Simulation summary

Task: estimate the hybrid DFT (HSE06) result for NH4PbF3 in R3c.
Answer: theoretical bandgap 5.18 eV

Task: estimate the hybrid DFT (HSE06) result for Sr₄Mg₈In₃Ga₃Al₂N₁₆ in Pm.
Answer: theoretical bandgap 2.57 eV

Task: estimate the r²SCAN+rVV10 result for the potassium niobium oxide K₃NbO₄ in P2/c.
Answer: theoretical bandgap 4.26 eV

Q: What does hybrid DFT (HSE06) give for Na₄TeO₅ in P1̄?
A: The theoretical bandgap is 4.02 eV.

Q: What does DFT (LDA) give for BaMgZnGa₂N₄ in P2/m?
A: The theoretical bandgap is 1.56 eV.

Q: What does HSE06+D3 give for InOBr in Pmmn?
A: The theoretical bandgap is 3.41 eV.

Q: What does hybrid DFT (HSE06) give for CuAu-ordered CuAlSe2 in P-4m2?
A: The theoretical bandgap is 1.91 eV.
When CuAlSe2 (chalcopyrite, I-42d) is measured, the band gap is 2.7 eV (298 K).

Q: What does DFT (r2SCAN) give for Tl₂Sb₂O(PO₄)₂ in P1?
A: The theoretical bandgap is 3.48 eV.

Q: What does hybrid DFT (HSE06) give for AlCrP₂O₂N₄ in P1̄?
A: The theoretical bandgap is 3.79 eV.

Task: estimate the hybrid DFT (HSE06) result for the yttrium cobalt iridium hydride Y₂CoIrH₁₂ in R3̄m.
Answer: theoretical bandgap 2.54 eV

Q: What does hybrid DFT (HSE06) give for the lithium gold titanium oxide Li₅Au₃Ti₄O₁₂ in C2/m?
A: The theoretical bandgap is 1.94 eV.

Q: What does DFT (r2SCAN) give for CdV2O6 in C2/m?
A: The theoretical bandgap is 2.93 eV.

Q: What does hybrid DFT (HSE06) give for Sr₂AgInAs₂H₂ in P4̄m2?
A: The theoretical bandgap is 0.92 eV.

Q: What does DFT (r2SCAN) give for Ca₇Pb₆La₂Ge₆Si₃O₃₄ in P6̄?
A: The theoretical bandgap is 2.71 eV.

Task: estimate the an optimally tuned hybrid with spin-orbit coupling result for Ba₃TeO₆ in P1̄.
Answer: theoretical bandgap 5.89 eV

Task: estimate the DFT (r2SCAN) result for BeB₂S₄ in Pc.
Answer: theoretical bandgap 3.11 eV

Task: estimate the hybrid DFT (HSE06) result for the zinc nitride Zn₃N₂ in C2/m.
Answer: theoretical bandgap 0.47 eV
When Zn3N2 (cubic anti-bixbyite, Ia-3) is measured, the band gap is 1.15 eV (film, optical transmittance and reflectance).

Q: What does r²SCANh give for the sodium niobium oxide NaNbO₂ in P6₃/mmc?
A: The theoretical bandgap is 2.29 eV.

Q: What does hybrid DFT (HSE06) give for B₃O₂F₅ in P2₁/c?
A: The theoretical bandgap is 10.72 eV.

Q: What does hybrid DFT (HSE06) give for the magnesium zinc oxide MgZn₄O₅ in P2₁?
A: The theoretical bandgap is 3.06 eV.
In experiments on Mg0.2Zn0.8O (wurtzite, P63mc), the band gap is 3.58 eV (film, 300 K, UV-Vis transmittance and reflectance).

Q: What does DFT-PBEsol give for the cobalt nickel hydride CoNi₃H₈ in Pm3̄m?
A: The theoretical bandgap is 0.00 eV.

Q: What does hybrid DFT (HSE06) give for Li₂In₂AlGe₂As in Cc?
A: The theoretical bandgap is 0.82 eV.

Q: What does TASK give for La₂ZrTiO₄N₂ in P2₁?
A: The theoretical bandgap is 2.47 eV.

Task: estimate the DD-r²SCANH with spin-orbit coupling result for the silver copper iodide Ag₄CuI₅ in I4̄.
Answer: theoretical bandgap 2.78 eV

Q: What does DD-r²SCANH give for CaCo₂SiO₆ in C2/m?
A: The theoretical bandgap is 5.73 eV.

Task: estimate the r²SCAN+U result for CuCmO₂ in R3̄m.
Answer: theoretical bandgap 2.52 eV

Task: estimate the hybrid DFT (HSE06) result for Dy6UO12 in P21/c (remark: 4f levels left out).
Answer: theoretical bandgap 3.38 eV

Q: What does hybrid DFT (HSE06) give for Bi₆O₆TeBr₄ in R3̄m?
A: The theoretical bandgap is 1.56 eV.

Task: estimate the hybrid DFT (HSE06) result for the magnesium palladium oxide Mg₂Pd₃O₈ in C2/m.
Answer: theoretical bandgap 2.72 eV

Q: What does hybrid DFT (HSE06) give for InSbO₄ in I4₁md?
A: The theoretical bandgap is 2.21 eV.

Task: estimate the DFT (r2SCAN) result for Ti2AlN in P63/mmc.
Answer: theoretical bandgap 0.00 eV
Experiment gives Ti2AlN (P63/mmc) a band gap of 0 eV (MAX phase, a metal, no gap).

Q: What does r²SCAN+U give for Cu₁₃Mg₆Co₃RhSb₃O₂₆ in C2?
A: The theoretical bandgap is 1.21 eV.